r2SCAN+D4 run on monosilane (I-42m, No. 121) finished: energy of formation = 0.00 eV/atom
hybrid DFT (HSE06) run on W2MoS (P4/nmm) finished: theoretical band gap = 0.00 eV
DFT (r2SCAN) run on C11b Zr2Cu finished: energy of formation = -0.13 eV/atom; vs measured: formation enthalpy -33 kJ/mol (by calorimetry)
DFT (PBE) run on Na3CoH6 (Fm-3m, No. 225) finished: net moment = 0.00 μB/atom
r2SCAN+rVV10 run on Na2RhCdIn (R3m, No. 160) finished: net moment = 0.00 μB/atom
DFT (r2SCAN) run on cubic Laves phase CaNi2 finished: volume = 15.0 Å³/atom
DFT (r2SCAN) run on Ra6Sb2Se3 (C2/m, No. 12) finished: density = 5.68 g/cm³, energy above competing phases = 93 meV/atom, cohesive energy = 3.61 eV/atom
the free ion's multiplets run on UHf2ZrN4 (R-3m, No. 166) finished: free f ion's effective moment at 300 K = 3.7 μB
r2SCAN+U run on Ca2MnSbO6 (P2_1/m, No. 11) finished: energy of formation = -2.53 eV/atom
hybrid DFT (HSE06) run on NaH2PO4 (Cc) finished: theoretical least direct gap = 7.62 eV
DFT (r2SCAN) run on HgMo6S8 (P-1, No. 2) finished: net moment = 0.00 μB/atom
r2SCAN+U+rVV10 run on Ca2CoO2Br2 (Cmce) finished: net moment = 0.00 μB/atom
DFT (PBEsol) run on NbBeB (P6_3/mmc, No. 194) finished: net moment = 0.00 μB/atom
r2SCAN+rVV10 run on LiAlC (P63mc) finished: energy of formation = -0.07 eV/atom
r2SCAN+rVV10 run on TaNbS4 (P-6m2) finished: size of the spin polarisation at Fermi level = 59 %
DFT (r2SCAN) run on Gd2Cu2Cd (P4/mbm, No. 127) finished: density = 8.56 g/cm³, energy above competing phases = 10 meV/atom, cohesive energy = 3.64 eV/atom, states at Fermi level = 0.73 per eV per atom